Simulation summary

Q: What does DFT-PBEsol give for WGeSi (Cm, No. 8)?
A: The mean atomic volume is 14.2 A^3/atom.

Q: What does DFT-PBE give for InGa<sub>3</sub>N<sub>4</sub> (P3m1, No. 156)?
A: The mean atomic volume is 12.8 A^3/atom.

Task: estimate the DFT-r2SCAN result for CdCuO2 (P3m1).
Answer: mean atomic volume 13.6 A^3/atom

Task: estimate the MACE-MPA-0 (machine-learned potential) result for Zn<sub>4</sub>SSe<sub>2</sub>Te (Pmm2, No. 25) (uniaxial strain ε = +2% along [100]).
Answer: mean atomic volume 24.5 A^3/atom

Task: estimate the DFT-PBE result for NaLiSb2Se4 (Pmm2) (+1% uniaxial strain along [001]).
Answer: mean atomic volume 25.7 A^3/atom

Q: What does Stillinger-Weber (force field) give for Cd<sub>3</sub>ZnS<sub>4</sub> (Cm, No. 8) (uniaxial strain ε = +2.4% along [100])?
A: The mean atomic volume is 23.8 A^3/atom.

Task: estimate the DFT-PBEsol result for WMo<sub>6</sub> (Fmmm, No. 69) (biaxially strained by -2% in the (010) plane).
Answer: mean atomic volume 15.1 A^3/atom

Task: estimate the SevenNet-l3i5 (machine-learned potential) result for CdHgO<sub>2</sub> (P4/mmm, No. 123).
Answer: mean atomic volume 14.4 A^3/atom
Experimentally, CdHgO2 (C2/m) has a volume of 15.04 Å³/atom (diffraction).

Task: estimate the DFT-PBE result for Ge<sub>3</sub>Sn<sub>3</sub>N<sub>8</sub> (P-6, No. 174).
Answer: mean atomic volume 14.7 A^3/atom

Task: estimate the rigid-ion Morse (force field) result for ZrTi<sub>3</sub>O<sub>8</sub> (C222, No. 21) (uniaxial strain ε = -1% along [001]).
Answer: mean atomic volume 12.1 A^3/atom

Task: estimate the DFT-PBE result for B2 ZrPt.
Answer: mean atomic volume 18.9 A^3/atom
Experiment gives it a volume of 18.13 Å³/atom (diffraction).

Task: estimate the DFT-PBEsol result for VNbN (P3m1).
Answer: mean atomic volume 11.9 A^3/atom

Q: What does PET-OMat-S (machine-learned potential) give for BaTi<sub>2</sub>HfO<sub>6</sub> (P4/mmm, No. 123)?
A: The mean atomic volume is 12.2 A^3/atom.

Q: What does PBE+D3(BJ) give for AgO<sub>4</sub>I (I-42m, No. 121) (biaxially strained by -0.5% in the (001) plane)?
A: The mean atomic volume is 16.1 A^3/atom.
Measurements on unstrained AgO4I (I41/a) find a volume of 14.51 Å³/atom (diffraction).

Q: What does PET-OMAD-S (machine-learned potential) give for Ge-I?
A: The mean atomic volume is 22.8 A^3/atom.
In the lab, Ge (Fd-3m) shows a volume of 22.64 Å³/atom (298 K, diffraction).

Q: What does PBE+D3 give for Ga<sub>4</sub>As<sub>3</sub>Sb (Amm2, No. 38)?
A: The mean atomic volume is 25.0 A^3/atom.